DFT results

Within r²SCAN, Zn2Ni3SbO8 (R-3m) is found to have a site magnetic moment (max.) of 1.41 μ_B, a μ_0M_s of 0.00 T, a Fermi-level spin polarization magnitude of 0.00 % and a lowest energy among non-FM spin configurations, referenced to FM of -8 meV per magnetic atom. Within HSEsol, orthorhombic ReSn11O24 (Pmmm, no. 47) is found to have a site magnetic moment (max.) of 1.50 μ_B, a μ_0M_s of 0.00 T and a lowest energy among non-FM spin configurations, referenced to FM of -6 meV per magnetic atom. orthorhombic Mn8Ba8O23 (Amm2, no. 38) was studied in r2SCAN+U, where its site magnetic moment (max.) equals 3.15 μ_B, its μ_0M_s equals 0.00 T and its lowest energy among non-FM spin configurations, referenced to FM equals -70 meV per magnetic atom. orthorhombic W2CaO6 (Pnma, no. 62) was studied in r²SCAN (remark: the magnetic order is undecided), where its site magnetic moment (max.) equals 0.18 μ_B, its μ_0M_s equals 0.00 T, its Fermi-level spin polarization magnitude equals 0.00 % and its lowest energy among non-FM spin configurations, referenced to FM equals 0.0 meV per magnetic atom. Lu2Ni21B6 (Fm-3m) was studied in r²SCAN, where its site magnetic moment (max.) equals 0.43 μ_B, its μ_0M_s equals 0.04 T, its Fermi-level spin polarization magnitude equals 13 % and its lowest energy among non-FM spin configurations, referenced to FM equals 6 meV per magnetic atom. orthorhombic Zn3Co2Hf3 (Cmcm, no. 63) was studied in r²SCAN, where its site magnetic moment (max.) equals 1.14 μ_B, its μ_0M_s equals 0.00 T, its Fermi-level spin polarization magnitude equals 0.00 % and its lowest energy among non-FM spin configurations, referenced to FM equals -27 meV per magnetic atom. Bi12MnIn3O28 (P1) was studied in r²SCAN (remark: the magnetic order is undecided), where its site magnetic moment (max.) equals 2.39 μ_B, its μ_0M_s equals 0.04 T and its lowest energy among non-FM spin configurations, referenced to FM equals 0.0 meV per magnetic atom. When HoFe2Ge2 (I4/mmm) is measured, the saturation moment per atom is 1.94 μB (along c, 2 K, SQUID magnetisation at 55 kOe). HoFe2Ge2 (I4/mmm) was studied in r²SCAN (remark: 4f moments left out), where its site magnetic moment (max.) equals 2.76 μ_B, its μ_0M_s equals 0.75 T, its Fermi-level spin polarization magnitude equals 4 % and its lowest energy among non-FM spin configurations, referenced to FM equals 34 meV per magnetic atom. In the lab, MnF2 (P42/mnm) shows an ordered moment of 5.12 μB (for Mn, neutron powder diffraction). Within r2SCAN+U, alpha-PbO2-type manganese difluoride is found to have a site magnetic moment (max.) of 4.23 μ_B, a μ_0M_s of 0.00 T and a lowest energy among non-FM spin configurations, referenced to FM of -18 meV per magnetic atom. tetragonal Ga2MnCr3 (P4mm, no. 99) was studied in r²SCAN (remark: the magnetic order is undecided), where its site magnetic moment (max.) equals 3.49 μ_B, its μ_0M_s equals 0.07 T and its Fermi-level spin polarization magnitude equals 12 %. Within r2SCAN+U, trigonal VSr2O3 (P-3m1, no. 164) is found to have a site magnetic moment (max.) of 2.27 μ_B, a μ_0M_s of 0.00 T and a lowest energy among non-FM spin configurations, referenced to FM of -51 meV per magnetic atom. Within PBE0, Sr3LaMg8(PO4)8 (P3) (remark: the magnetic order is undecided) is found to have a site magnetic moment (max.) of 0.08 μ_B and a μ_0M_s of 0.02 T. Within r²SCAN, monoclinic CrFeLaCaO6 (Pc, no. 7) is found to have a site magnetic moment (max.) of 3.79 μ_B, a μ_0M_s of 0.00 T and a lowest energy among non-FM spin configurations, referenced to FM of -38 meV per magnetic atom. When FeTaO4 (P42/mnm) is measured, the ordered moment is 2.96 μB (for Fe, 77 K). Within r²SCAN, tetragonal iron(III) tantalate (I41md, no. 109) is found to have a site magnetic moment (max.) of 3.88 μ_B, a μ_0M_s of 0.00 T and a lowest energy among non-FM spin configurations, referenced to FM of -134 meV per magnetic atom. Within r2SCAN+rVV10, Ag18Bi5WSe18 (P1) is found to have a site magnetic moment (max.) of 0.69 μ_B and a μ_0M_s of 0.01 T. Within r2SCAN+rVV10, hexagonal CeBr2 (P63/mmc, no. 194) (remark: the magnetic order is undecided) is found to have a site magnetic moment (max.) of 1.39 μ_B, a μ_0M_s of 0.24 T and a lowest energy among non-FM spin configurations, referenced to FM of 0.0 meV per magnetic atom.